Calculated properties

full-Heusler SnZrRu2 by r2SCAN → rms displacement along one axis at 298 K (Ru) 0.056 Å, rms displacement along one axis at 298 K (Zr) 0.056 Å, rms displacement along one axis at 298 K (Sn) 0.058 Å
α-Be3N2 by r2SCAN → volume 6.7 Å³/atom; vs experimental value: volume = 6.75 Å³/atom (diffraction)